{"formula": "CoNiAl2", "case": "(110)-oriented film, approximately 8 Å thick, with Fe on the outermost Al sites", "xc": "DFT (PBEsol)", "work function [eV]": 4.95}
{"formula": "Pt2CdZn", "case": "(110)-oriented film, with a thickness of about 8 Å", "xc": "DFT (r2SCAN)", "work function [eV]": 4.56}
{"formula": "TaAl12", "case": "(001)-oriented film, approximately 8 Å thick, with Ti on the outermost Al sites", "xc": "PW91", "work function [eV]": 3.66}
{"formula": "IrRh2", "sg": "P-3m1", "case": "(11-20) surface, 4.1 Å film", "xc": "DFT (PBE)", "work function [eV]": 4.59}
{"formula": "α-elemental bismuth", "case": "(0001)-oriented surface, 7.8 Å slab", "experiment": "Bi (R-3m): work function 4.22 eV (relatively uncertain value, photoemission)", "xc": "DFT (PBE)", "work function [eV]": 4.15}
{"formula": "tantalum(IV) selenide", "sg": "P63/mmc, hexagonal", "case": "atomically thin sheet, thickness of 3 layers", "experiment": "TaSe2 (P63/mmc): work function 5.5 eV (film, 4 layers, in-situ ultraviolet photoemission)", "xc": "DFT (r2SCAN)", "work function [eV]": 5.54}
{"formula": "MgAl2", "case": "(11-20) film, about 7 Å thick ({110} on the underlying cubic axes), with In for the outermost Al", "xc": "PW91", "work function [eV]": 3.66}
{"formula": "MnP-type zirconium monotelluride", "sg": "Pnma, orthorhombic", "case": "(001)-oriented surface, 14.1 Å slab", "xc": "DFT (PBE)", "work function [eV]": 3.76}
{"formula": "WGe", "sg": "P213, cubic", "case": "(001)-oriented surface, 5.0 Å slab", "xc": "DFT (r2SCAN)", "work function [eV]": 4.60}
{"formula": "TiGeSi", "sg": "C2/c, monoclinic", "case": "(001)-oriented surface, 6.5 Å slab", "xc": "RPBE", "work function [eV]": 3.81}
{"formula": "WMoTe4", "case": "Br substituting for Te (next to 2 Mo and 1 W) in a sheet, 12.5% Br", "xc": "DFT (PBE)", "remark": "doubtful", "work function [eV]": 4.05}
{"formula": "Bi3Se4", "case": "Cl incorporated on the Se sublattice (3-fold site) in a sheet, 1 out of 16", "xc": "DFT (PBE)", "work function [eV]": 4.61}
{"formula": "ZrC", "case": "(001) film, about 9 Å thick, with Ti for the outermost Zr", "xc": "DFT (PBE)", "work function [eV]": 4.69}
{"formula": "niobium(IV) selenide", "sg": "P63/mmc, hexagonal", "case": "atomically thin sheet, thickness of 3 layers", "experiment": "NbSe2 (P63/mmc): work function 5.9 eV", "xc": "r²SCAN+D3(BJ)-ATM", "work function [eV]": 5.74}
{"formula": "WIrO4", "sg": "Cmmm, orthorhombic", "case": "(010)-oriented surface, 6.6 Å slab", "xc": "DFT (PBE)", "work function [eV]": 5.07}
{"formula": "calcium diantimonide", "sg": "P21/m, monoclinic", "case": "(010)-oriented surface, 10.7 Å slab", "xc": "DFT (PBE)", "work function [eV]": 3.99}